r²SCAN+rVV10 gives CsLaCu2Se4 [#7] a total magnetic moment per atom of 0.00 Bohr magnetons per atom.
r2SCAN gives Fe2Al [#164] a V/N of 12.3 Å^3/atom.
r2SCAN predicts that ThFeSi [#109] has a min(E_non-FM) − EFM of -47 meV per magnetic atom.
r²SCAN+rVV10 gives RbGeH3 [#160] a density of 3.07 g/cm3, a formation energy ΔEcp relative to the most competing phases of 35 meV atom⁻¹ and a cohesive energy Ec of 2.55 eV/atom.
r2SCAN predicts that SrCu4As2 [R-3m] has a V/N of 16.8 Å^3/atom. As measured, it has a volume of 17.08 Å³/atom (diffraction).
r2SCAN predicts that Zr3AlN [#63] has a density of 5.97 g/cm3, a formation energy ΔEcp relative to the most competing phases of -44 meV atom⁻¹, a cohesive energy Ec of 6.19 eV/atom and a density of states at the Fermi energy of 0.51 per eV per atom.
PBEsol+DMFT at 600 K with a fixed double counting, paramagnetic predicts that FeTcO3 [#62] (double counting: fixed, kelvin: 600) has a paramagnetic DMFT band gap of 0.7 eV, a largest PM-state long-lived site magnetic moment along one axis calculated with DMFT of 3.8 Bohr magnetons and a largest single-axis instantaneous local moment from dynamical mean-field theory of 3.81 Bohr magnetons.
r2SCAN gives Ti5Si3C [#193] a density of 4.50 g/cm3, a formation energy ΔEcp relative to the most competing phases of -15 meV atom⁻¹, a cohesive energy Ec of 5.87 eV/atom and a density of states at the Fermi energy of 0.56 per eV per atom.